{"formula": "As7 Ga5 In2", "sg": "R3m", "xc": "GFN1-xTB (tight binding)", "C44 [GPa]": 20.67}
{"formula": "Co1 O2 Zn1", "sg": "P3m1", "xc": "rigid-ion Morse (force field)", "remark": "not the ground state", "C44 [GPa]": 41.38}
{"formula": "Li1 Zn1", "sg": "Fd-3m", "xc": "PBE", "C44 [GPa]": 46.47, "Poisson's ratio (Hill)": 0.247, "longitudinal wave velocity of the polycrystalline aggregate [km/s]": 4.377, "transverse sound velocity vt of the polycrystalline aggregate [km/s]": 2.538, "ΘD (elastic) [K]": 342.7}
{"formula": "O2 Pb1 Te1 Ti1", "sg": "P4mm", "xc": "SevenNet-l3i5 (machine-learned potential)", "C44 [GPa]": 11.88, "Poisson's ratio (Hill)": 0.355, "longitudinal wave velocity of the polycrystalline aggregate [km/s]": 3.745, "transverse sound velocity vt of the polycrystalline aggregate [km/s]": 1.773, "ΘD (elastic) [K]": 218.6}
{"formula": "Ge1 Sn1", "sg": "P-3m1", "xc": "GFN1-xTB (tight binding)", "C44 [GPa]": 16.56, "Poisson's ratio (Hill)": 0.391, "Vickers hardness predicted by an empirical model [GPa]": 1.945, "longitudinal wave velocity of the polycrystalline aggregate [km/s]": 3.593, "transverse sound velocity vt of the polycrystalline aggregate [km/s]": 1.521, "ΘD (elastic) [K]": 167.6}
{"formula": "Al1 As4 Ga1 In2", "sg": "P-42m", "case": "in the unit cell of In2GaAlSb4", "xc": "MACE-MPA-0 (machine-learned potential)", "C44 [GPa]": 25.99, "Poisson's ratio (Hill)": 0.094, "longitudinal wave velocity of the polycrystalline aggregate [km/s]": 3.501, "transverse sound velocity vt of the polycrystalline aggregate [km/s]": 2.343, "ΘD (elastic) [K]": 238.0}
{"formula": "La5 O9 Y1", "sg": "P3m1", "xc": "MACE-MPA-0+D3(BJ) (machine-learned potential)", "C44 [GPa]": 63.97, "Poisson's ratio (Hill)": 0.366, "longitudinal wave velocity of the polycrystalline aggregate [km/s]": 4.962, "transverse sound velocity vt of the polycrystalline aggregate [km/s]": 2.279, "ΘD (elastic) [K]": 305.4}
{"formula": "Co2 Ni3 Si10", "sg": "I4/mmm", "xc": "MACE-MPA-0 (machine-learned potential)", "C44 [GPa]": 85.30, "Poisson's ratio (Hill)": 0.347, "longitudinal wave velocity of the polycrystalline aggregate [km/s]": 7.490, "transverse sound velocity vt of the polycrystalline aggregate [km/s]": 3.624, "ΘD (elastic) [K]": 513.0}
{"formula": "C1 Ge1 Sn2", "sg": "P3m1", "xc": "MACE-MPA-0 (machine-learned potential)", "C44 [GPa]": 22.86}
{"formula": "Br3 F3 Sc2", "sg": "R3", "xc": "SevenNet-0+D3(BJ) (machine-learned potential)", "C44 [GPa]": 3.65, "Poisson's ratio (Hill)": 0.318}
{"formula": "fcc Cu", "xc": "PBEsol", "C44 [GPa]": 93.74, "Poisson's ratio (Hill)": 0.340, "longitudinal wave velocity of the polycrystalline aggregate [km/s]": 5.158, "transverse sound velocity vt of the polycrystalline aggregate [km/s]": 2.538, "ΘD (elastic) [K]": 377.8, "measured": "C44 = 75.4 GPa (single crystal, 298 K, adiabatic), Poisson's ratio = 0.34 (fcc, 298 K), longitudinal speed of sound = 4.76 km/s (polycrystal, 295 K), transverse speed of sound = 2260 m/s (mean value), Debye temperature = 344 K (fcc)"}
{"formula": "Fe2 Mn1 Pt1", "sg": "P3m1", "xc": "SevenNet-0 (machine-learned potential)", "C44 [GPa]": 32.09, "Poisson's ratio (Hill)": 0.344, "longitudinal wave velocity of the polycrystalline aggregate [km/s]": 4.306, "transverse sound velocity vt of the polycrystalline aggregate [km/s]": 2.099, "ΘD (elastic) [K]": 299.7}
{"formula": "Fe1 Ir2 Ni1", "sg": "P4/mmm", "xc": "SevenNet-l3i5 (machine-learned potential)", "remark": "not the ground state", "C44 [GPa]": 137.3, "Poisson's ratio (Hill)": 0.334, "longitudinal wave velocity of the polycrystalline aggregate [km/s]": 4.883, "transverse sound velocity vt of the polycrystalline aggregate [km/s]": 2.435, "ΘD (elastic) [K]": 348.7}
{"formula": "GaAlNP", "sg": "R3m", "xc": "PET-MAD-S 1.6 (machine-learned potential)", "C44 [GPa]": 55.43}
{"formula": "Al2 As1 Ga2 Sb3", "sg": "P-4m2", "xc": "MACE-MPA-0 (machine-learned potential)", "C44 [GPa]": 35.95, "Poisson's ratio (Hill)": 0.288, "Vickers hardness predicted by an empirical model [GPa]": 3.992, "longitudinal wave velocity of the polycrystalline aggregate [km/s]": 4.373, "transverse sound velocity vt of the polycrystalline aggregate [km/s]": 2.384, "ΘD (elastic) [K]": 259.9}
{"formula": "Al10 Co1 W1", "sg": "R-3", "xc": "EAM (force field)", "C44 [GPa]": 23.29}